DFT results

r2SCAN gives MnFeN2 (space group I-42d) a largest atom-resolved magnetic moment of 3.21 μB, a saturation magnetization of 0.27 T and a Fermi-level spin polarization magnitude of 100 %.

PBE+U gives Mn2GeRuO6 (space group R3) a largest atom-resolved magnetic moment of 4.11 μB, a saturation magnetization of 0.83 T, a Fermi-level spin polarization magnitude of 100 % and an energy of the lowest non-ferromagnetic order relative to the ferromagnetic state of 43 meV per magnetic atom.

In the lab, PbMn7O12 (R-3) shows an ordered moment of 3.64 μB (for Mn, the largest of three sites' main Fourier components, at 1.5 K, by neutron diffraction, on a powder). r2SCAN predicts that cubic quadruple perovskite PbMn7O12 has a largest atom-resolved magnetic moment of 3.36 μB, a saturation magnetization of 1.54 T and a Fermi-level spin polarization magnitude of 100 %.

r2SCAN predicts that BaIrF6 (space group R-3) (remark: the magnetic order is undecided) has a largest atom-resolved magnetic moment of 0.51 μB, a saturation magnetization of 0.10 T and an energy of the lowest non-ferromagnetic order relative to the ferromagnetic state of 0.0 meV per magnetic atom.

r2SCAN+U+rVV10 gives CoMnF4 (space group I41md) a largest atom-resolved magnetic moment of 4.21 μB, a saturation magnetization of 0.00 T and an energy of the lowest non-ferromagnetic order relative to the ferromagnetic state of -21 meV per magnetic atom.

r2SCAN predicts that Na5GdO4 (space group Pmmn) (remark: the magnetic order is undecided) has a largest atom-resolved magnetic moment of 6.79 μB, a saturation magnetization of 0.50 T and an energy of the lowest non-ferromagnetic order relative to the ferromagnetic state of 0.0 meV per magnetic atom.

r2SCAN+U gives tetragonal K2CoPdF6 (space group P4/mmm) a largest atom-resolved magnetic moment of 2.59 μB, a saturation magnetization of 0.00 T and an energy of the lowest non-ferromagnetic order relative to the ferromagnetic state of -211 meV per magnetic atom.

r2SCAN+rVV10 predicts that orthorhombic BaMnO2 (space group Cmcm) has a largest atom-resolved magnetic moment of 2.51 μB, a saturation magnetization of 0.00 T, a Fermi-level spin polarization magnitude of 0.0 % and an energy of the lowest non-ferromagnetic order relative to the ferromagnetic state of -69.2 meV per magnetic atom.

r2SCAN predicts that KCr3As3 (space group P21/m) has a largest atom-resolved magnetic moment of 3.04 μB, a saturation magnetization of 0.00 T, a Fermi-level spin polarization magnitude of 0.0 % and an energy of the lowest non-ferromagnetic order relative to the ferromagnetic state of -109.8 meV per magnetic atom.

r2SCAN predicts that orthorhombic Th2Ru3Ir3B4 (space group Cmmm) has a largest atom-resolved magnetic moment of 0.07 μB, a saturation magnetization of 0.02 T and a Fermi-level spin polarization magnitude of 6 %.

r2SCAN gives ordered ReO3-type FeZrF6 a largest atom-resolved magnetic moment of 3.48 μB and a saturation magnetization of 0.00 T.

r2SCAN+U gives FeSO5 (space group P-1) a largest atom-resolved magnetic moment of 3.73 μB, a saturation magnetization of 0.00 T and an energy of the lowest non-ferromagnetic order relative to the ferromagnetic state of -61.7 meV per magnetic atom.

r2SCAN+rVV10 gives tetragonal KAgCuF4 (space group I-4m2) a largest atom-resolved magnetic moment of 0.68 μB, a saturation magnetization of 0.00 T and an energy of the lowest non-ferromagnetic order relative to the ferromagnetic state of -32.6 meV per magnetic atom.

r2SCAN predicts that hexagonal Zr2Mo3Fe (space group P63/mmc) has a largest atom-resolved magnetic moment of 2.74 μB, a saturation magnetization of 0.00 T, a Fermi-level spin polarization magnitude of 0.0 % and an energy of the lowest non-ferromagnetic order relative to the ferromagnetic state of -93 meV per magnetic atom.

PBE+D3 gives orthorhombic VI2 (space group Pnma) a largest atom-resolved magnetic moment of 2.49 μB, a saturation magnetization of 0.00 T and an energy of the lowest non-ferromagnetic order relative to the ferromagnetic state of -1 meV per magnetic atom.

r2SCAN+rVV10 gives cubic perovskite RbYbF3 (remark: the magnetic order is undecided) a largest atom-resolved magnetic moment of 0.11 μB, a saturation magnetization of 0.01 T and an energy of the lowest non-ferromagnetic order relative to the ferromagnetic state of 4 meV per magnetic atom.

r2SCAN predicts that monoclinic Li2Co3S4 (space group C2/c) has a largest atom-resolved magnetic moment of 2.22 μB, a saturation magnetization of 0.00 T and an energy of the lowest non-ferromagnetic order relative to the ferromagnetic state of -133 meV per magnetic atom.

r2SCAN+U gives monoclinic Ba3Fe4MoO12 (space group C2) a largest atom-resolved magnetic moment of 3.65 μB, a saturation magnetization of 0.00 T and an energy of the lowest non-ferromagnetic order relative to the ferromagnetic state of -314.5 meV per magnetic atom.

r2SCAN gives Hf2Fe3Ge (space group P63/mmc) a largest atom-resolved magnetic moment of 2.18 μB, a saturation magnetization of 0.61 T, a Fermi-level spin polarization magnitude of 25 % and an energy of the lowest non-ferromagnetic order relative to the ferromagnetic state of 7 meV per magnetic atom.

r2SCAN+rVV10 gives trigonal Mg2MnC2 (space group P-3m1) a largest atom-resolved magnetic moment of 2.53 μB, a saturation magnetization of 0.40 T, a Fermi-level spin polarization magnitude of 6 % and an energy of the lowest non-ferromagnetic order relative to the ferromagnetic state of 17 meV per magnetic atom.

r2SCAN+U gives tetragonal NiAc2O4 (space group I4/mmm) a largest atom-resolved magnetic moment of 1.61 μB, a saturation magnetization of 0.00 T and an energy of the lowest non-ferromagnetic order relative to the ferromagnetic state of -124 meV per magnetic atom.

r2SCAN+rVV10 gives LiEuH3 (space group Pm-3m) a largest atom-resolved magnetic moment of 6.75 μB, a saturation magnetization of 1.61 T, a Fermi-level spin polarization magnitude of 100 % and an energy of the lowest non-ferromagnetic order relative to the ferromagnetic state of 28 meV per magnetic atom.

r2SCAN+U predicts that triclinic NiMoO4(OH) (space group P-1) (remark: the magnetic order is undecided) has a largest atom-resolved magnetic moment of 1.68 μB, a saturation magnetization of 0.12 T and an energy of the lowest non-ferromagnetic order relative to the ferromagnetic state of 0.0 meV per magnetic atom.

In the lab, MnFe2O4 (Fd-3m) shows a saturation magnetisation of 0.515 T (298 K). In the lab, MnFe2O4 (spinel, Fd-3m) shows an ordered moment of 4.6 μB (for Mn, 4.2 K, tetrahedral A site, neutron diffraction). HSE06 gives MnFe2O4 (space group Imma) a largest atom-resolved magnetic moment of 4.12 μB and a saturation magnetization of 0.77 T.